1. TiNb$_2$Ru$_4$Al (space group No. 166): HSE06 hybrid DFT bulk modulus 259 GPa
2. Ag4Zn2Sn2SOTe6 (space group Cm): DFT (PBEsol) E$_{form}$ -0.23 eV atom⁻¹
3. La4AlSiNO8 (space group P21/c): HSE06 hybrid DFT (remark: without LO-TO splitting) highest-frequency Γ mode without LO–TO splitting 1065 cm⁻¹
4. C6H2B2Cl2O4 (space group P-1): PBEsol+D3(BJ) calculated band gap 3.39 eV
5. ScAgV$_2$O$_7$ (space group No. 5): HSE06 hybrid DFT volume per atom 13.8 Å³/atom
6. GeIBr$_2$ (space group No. 12): evGW0@r2SCAN calculated band gap 4.98 eV
7. ZnCN$_2$ (space group No. 166), +2% [1$\bar{1}$00] uniaxial strain: r2SCAN+rVV10 ⟨ε$_⊥$⟩ -0.476 %
8. Ne (space group No. 225): HSEsol (remark: doubtful: the result may owe much to the strain of another method's geometry) m$_e$* 0.77 m_e; vs measured: Ne (solid, Fm-3m): electron mass 0.5 m_e (from Wannier series of CH3I impurity, impurity exciton spectra)
9. C$_{14}$H$_{14}$N$_4$O$_4$ (space group No. 2), at 2 gigapascals: r2SCAN+D3(BJ) longest center-to-vertex distance in the O coordination polyhedron 1.223 angstrom, relative volume variation -9.794 %
10. GeSi$_{13}$ (space group No. 8): DFT (PBEsol) volume per atom 20.2 Å³/atom
11. CoAl$_3$ (space group No. 194), uniaxially strained by +2.25% along [0001], zero transverse strain: HSE06 hybrid DFT mean density of states in a window of roughly ±0.2 eV centred on E$_F$ 0.145 states/eV per atom, elastic strain energy 6.339 meV per atom, uniaxial normal stress (compression negative) 6.436 GPa
12. V$_3$WGe$_8$ (space group No. 71): r2SCAN meta-GGA E$_{form}$ -0.05 eV atom⁻¹
13. VTi4S6Se4 (space group P3m1): HSE06 hybrid DFT net spin moment 0.07 μB per atom
14. LuCuNiGe$_2$ (space group No. 119): r2SCAN meta-GGA mean density of states in a window of roughly ±0.2 eV centred on E$_F$ 0.357 states/eV per atom
15. PbSbAsO$_6$ (space group No. 149): r2SCAN meta-GGA m$_e$* 0.38 m_e
16. BaRuO$_4$ (space group No. 141): r2SCANh calculated band gap 2.11 eV
17. AgCd2InSe4 (space group Cm), on the lattice of AgCd2GaSe4: LAK calculated smallest direct gap 0.578 eV
18. L21 MnCo$_2$Si, -1.2% equibiaxial strain in (001): PET-OMat-S (machine-learned potential) volume per atom 11.1 Å³/atom; vs measured: unstrained MnCo2Si (Fm-3m): volume 11.09 Å³/atom (diffraction)
19. AuSi$_4$Sb$_2$ (space group No. 12): DFT (PBEsol) volume per atom 21.1 Å³/atom
20. N$_2$S$_3$O$_2$ (space group No. 15): r2SCAN+D3(BJ) (remark: doubtful) E$_{form}$ -0.26 eV atom⁻¹
21. ThOI$_2$ (space group No. 160): rev-vdW-DF2 (remark: without LO-TO splitting) highest-frequency Γ mode without LO–TO splitting 337 cm⁻¹
22. Cd$_6$LaSc (space group No. 123): M06-SX calculated band gap 0.00 eV
23. PbZnTe$_2$ (space group No. 160), ε$_{biax}$ = +2% in the (0001) plane, all other strains zero: GW (G0W0 from r2SCAN) calculated band gap 1.24 eV
24. ordered BeAl0.5Ga0.5SiN3 (space group P1): HSE06 hybrid DFT calculated band gap 6.14 eV